[GGA-PBE] Co2Ni3Si10 in R-3m, no. 166, uniaxially strained by +1.5% along [0001]: density of states within about 0.4 eV of the Fermi energy = 0.189 states/eV per atom
[HSE06@PBE] MgZn2S2Se in P3m1, no. 156: theoretical smallest direct gap = 2.597 eV
[PET-OMat-S (machine-learned potential)] InGa3Al2N6 in Cm, no. 8, +3% equibiaxial strain in (010): average volume per atom = 12.5 Å³/atom
[r²SCAN] Ni2P in P-62m, -3.6% uniaxial strain along [0001]: average volume per atom = 10.8 Å³/atom; vs measured: unstrained Ni2P (P-62m): volume 11.17 Å³/atom (diffraction)
[GGA-PBE] Mg2GeSiO6 in R3, no. 146, R3 ordering, 100% unlike pairs: total energy with respect to the R3 configuration with 25% unlike-atom pairs = 89.18 meV atom⁻¹
[r²SCAN] ZrW2MoN4 in P3m1, no. 156: density of states within about 0.2 eV of the Fermi energy = 0.351 states/eV per atom
[GGA-PBEsol] BiAlO3 in Cm, no. 8: ρ = 7.314 g cm⁻³, average nearest-neighbor distance = 1.953 Å, unit-cell parameter a = 11.75 Å, unit cell dimension b = 3.535 Å, length of lattice vector c = 7.450 Å, conventional unit cell angle β = 123.6 deg; vs measured: BiAlO3 (perovskite, R3c): density 8.201 g/cm³ (from unit-cell volume)
[r²SCAN] K2NiF4-type Sr2ZrO4, +1.6% equibiaxial strain in (001): (001) out-of-plane strain = -0.961 %
[GGA-PBEsol] beta-silicon nitride, uniaxially strained by -1% along [0001]: mean lateral strain ε_lat = 0.192 %
[r²SCAN] CaSn3Se2S2 in P4/mmm, no. 123, +1% equibiaxial strain in (001): average volume per atom = 26.1 Å³/atom
[GGA-PBEsol] NaMgNdHg in F-43m, no. 216 (remark: not the ground state): magnetic moment = 1.03 μ_B/atom
[GGA-PBE] Hf2ZrTiO8 in Pmm2, no. 25: electron effective mass = 1.32 m_0
[r²SCAN] niobium digermanide in I4/mmm, no. 139: density of states within about 0.2 eV of the Fermi energy = 0.288 states/eV per atom, mean Fermi velocity ⟨v_F⟩ = 7.569 10⁵ m/s
[SevenNet-l3i5 (machine-learned potential)] Na2CoGeO4 in Pmn2_1, no. 31, -2% equibiaxial strain in (100): energy relative to the unstrained structure = 4.442 meV atom⁻¹, mean biaxial stress (tension positive) = -2.593 GPa
[GGA-PBE] TaVO5 in Pm, at 4.5 GPa: unit-cell parameter a = 3.775 Å, unit cell dimension b = 3.615 Å, length of lattice vector c = 6.290 Å, ρ = 6.078 g cm⁻³, average nearest-neighbor distance = 1.824 Å, minimum first-shell distance around Ta = 1.908 Å
[PET-MAD-S 1.6+D3(BJ) (machine-learned potential)] In3Ga3P4Sb2 in Cm: Debye temperature (elastic) = 289.6 K
[GGA-PBEsol] WNbS4 in P-6m2, no. 187 (remark: doubtful: it includes the strain energy of another functional's geometry): formation energy per atom = -1.02 eV atom⁻¹
[r²SCAN] W2CrS6O3 in Cmmm, no. 65 (remark: doubtful: it includes the strain energy of another functional's geometry): formation energy per atom = -0.77 eV atom⁻¹
[HSE06] Bi2SeTe2, freestanding sheet (remark: doubtful): VBM depth below vacuum = 6.32 eV
[PET-MAD-S 1.6 (machine-learned potential)] CuAlNBr in I2_12_12_1, no. 24: lowest ω_opt(Γ) (< 0 if imaginary) = 79.29 cm-1
[SevenNet-l3i5 (machine-learned potential)] Ru11Ir in Pmm2, no. 25 (remark: without LO-TO splitting): highest Γ-point phonon frequency = 233 cm-1
[GGA-PBEsol] Pt5TlSi in P4/mmm, +2.25% biaxial strain in the (001) plane: density of states within about 0.2 eV of the Fermi energy = 0.565 states/eV per atom, energy relative to the unstrained structure = 14.99 meV atom⁻¹, mean biaxial stress (tension positive) = 6.216 GPa
[r²SCAN] Ti3Nb3Al2C4 in P3m1, no. 156: density of states within about 0.4 eV of the Fermi energy = 0.304 states/eV per atom
[GGA-PBEsol] Al4P3As in Pm (remark: doubtful): electron effective mass = 0.32 m_0